tungsten oxytetrachloride (WOCl4) (I4), (001) biaxial strain, ε = -1% / r2SCAN+rVV10 / atomic volume 22.7 A^3/atom; vs expt.: unstrained WOCl4 (I4): volume 23.94 Å³/atom (diffraction)
Ba3Ti2O7 (Fmm2), uniaxial strain ∥ [010]: -1.5% / GGA-PBEsol / atomic volume 14.0 A^3/atom
LiTiPtIn (F-43m) / PET-OMat-S (machine-learned potential) / atomic volume 16.2 A^3/atom
Sc5Rh (C2/m) / GGA-PBEsol / atomic volume 21.2 A^3/atom
Zn2SnSiP4 (I-4) / r²SCAN / atomic volume 20.7 A^3/atom
LaMnGe (P4/nmm) / SevenNet-0 (machine-learned potential) / atomic volume 21.8 A^3/atom
K3RbI4 (Cmmm) / r2SCAN+D4 / atomic volume 45.4 A^3/atom
VPt3Zn2 (P4/mmm) / AM05 / atomic volume 13.9 A^3/atom
Sc6AlGaSi4 (C2/m), +1.6% biaxial strain in the (001) plane / GGA-PBEsol / atomic volume 18.7 A^3/atom
Ba2Zn4AlGaSn2 (Amm2) / PET-MAD-S 1.6 (machine-learned potential) / atomic volume 23.9 A^3/atom
Ni2CuIn (P4/mmm) / HSE / atomic volume 13.1 A^3/atom
YZrLi2 (Fm-3m) / r2SCAN+D3(BJ)-ATM / atomic volume 21.9 A^3/atom
GeSi8C (R3m), (10-10) biaxial strain, ε = +1% / HSE / atomic volume 18.6 A^3/atom
Pt5Al (Cmmm) / GGA-PBEsol / atomic volume 14.7 A^3/atom
ZrTiGe2O8 (Immm) / LDA / atomic volume 10.2 A^3/atom
BaLaAuGa (F-43m) / SCAN / atomic volume 29.2 A^3/atom